crystal	symmetry	system	experimental value	functional	remark	result
Mn2Co4SnSb	R-3m	on the lattice of Mn2Co4GeSb	-	rVV10	-	DOS within ~0.2 eV of E$_{F}$ 0.262 states/eV per atom; spin polarisation of the electronic states near the Fermi level 84.99 %; largest local spin magnetic moment μ$_{spin}$ 3.222 μ_B
NaNbO$_{3}$	Amm2, orthorhombic	uniaxially strained by -3% along [010]	unstrained NaNbO3 (Pbcm): band gap = 3.28 eV (approximate)	GGA-PBEsol	-	calculated electronic band gap 2.03 eV
Y$_{5}$VCu$_{5}$	Cmcm, orthorhombic	-	-	GGA-PBE	-	largest local spin magnetic moment μ$_{spin}$ 2.260 μ_B
ordered Sn$_{0.5}$GeSi$_{1.5}$N$_{4}$	Pm, monoclinic	at 5 GPa	-	HSE06@PBE	-	calculated minimum vertical band gap 4.226 eV
YbGeP$_{2}$	P3m1, trigonal	at 2 GPa	-	GGA-PBEsol	-	ΔV/V -7.143 %
ZrPCl	P-4m2	-	-	TPSS	-	hole effective mass m$_{h}$* harmonically averaged over directions 0.832 m_e
8H-ZnS	P6$_{3}$mc, hexagonal	-	volume = 19.71 Å³/atom (8-layer polytype, diffraction)	GGA-PBEsol	-	volume 19.3 Å³/atom
ordered Ga$_{1.5}$Al$_{0.5}$O$_{3}$	Cm, monoclinic	uniaxially strained by -0.8% along [010]	-	GFN1-xTB (tight binding)	-	volume 11.0 Å³/atom
Cu3In4	I4/mmm	-	-	r²SCAN	-	a-axis length 3.119 Å; lattice constant c 27.63 Å; D$_{calc}$ 8.030 g/cm³; average nearest-neighbor distance ⟨d$_{NN}$⟩ 2.753 Å; minimum first-shell distance around In 2.772 Å; maximum distance from In to its first-shell neighbors 3.577 Å
Na$_{3}$As	P6$_{3}$/mmc, hexagonal	-	-	SevenNet-l3i5 (machine-learned potential)	without LO-TO splitting	highest-frequency Γ mode without LO–TO splitting 192 cm-1
GaSb	I-4m2	at 0.5 GPa	-	optB88-vdW	-	volume 25.1 Å³/atom
Zr$_{3}$NbN$_{4}$	Pm-3m, cubic	-	-	GGA-PBEsol	-	formation enthalpy -1.77 eV per atom
Pb$_{2}$SiN$_{4}$	Imma, orthorhombic	-	-	GGA-PBEsol	doubtful	DOS within ~0.4 eV of E$_{F}$ 0.131 states/eV per atom
WGe$_{2}$SiO$_{8}$	Cmm2, orthorhombic	-	-	GGA-PBEsol	-	volume 9.7 Å³/atom
NaLaAu$_{4}$O$_{8}$	I-4, tetragonal	-	-	GGA-PBEsol	-	formation enthalpy -1.10 eV per atom
La$_{2}$YScO$_{6}$	Amm2, orthorhombic	-	-	r²SCAN	-	effective mass of electrons 1.03 m_e
TiSiO$_{4}$	Cmmm, orthorhombic	-1% isotropic strain within the (001) plane	-	rigid-ion Morse (force field)	-	volume 9.3 Å³/atom
GdAlO$_{3}$	C2/m, monoclinic	-	-	SevenNet-l3i5 (machine-learned potential)	-	lowest optical-branch frequency at the BZ center (negative for an imaginary mode) -92.28 cm-1
CuPt-type In$_{0.5}$Al$_{0.5}$P	-	-1.5% isotropic strain within the (0001) plane	-	TPSS	-	total energy per atom referenced to zero strain 5.408 meV/atom; half-trace of the in-plane stress tensor (compression negative) -2.393 GPa
Ag2Sb8O21	C2/m	-	-	SevenNet-l3i5 (machine-learned potential)	-	shear modulus (VRH average) 51.17 GPa; isotropic Young's modulus in the Voigt–Reuss–Hill (VRH) scheme 139.3 GPa; ν (Hill average) 0.362; v$_{L}$ (polycrystal) 5.896 km s⁻¹; polycrystalline shear wave velocity 2.745 km s⁻¹; θ$_{D}$^el 401.6 K
Cs$_{2}$AgBiIBr$_{5}$	I4mm, tetragonal	at 6 GPa	-	PET-OMat-S (machine-learned potential)	-	volume 32.7 Å³/atom
rhombohedral CrBr$_{3}$	-	-1.5% isotropic strain within the (0001) plane	unstrained CrBr3 (R-3): saturation moment per atom = 0.75 μB	vdW-DF-C09	-	magnetic moment 0.75 μ_B/atom
Cs$_{2}$Te$_{3}$	Cmc2$_{1}$, orthorhombic	-	-	HSE06@PBE	-	calculated minimum vertical band gap 0.972 eV
PtNiGeSi	Pmn21	-	-	GGA-PBEsol	-	DOS within ~0.2 eV of E$_{F}$ 0.292 states/eV per atom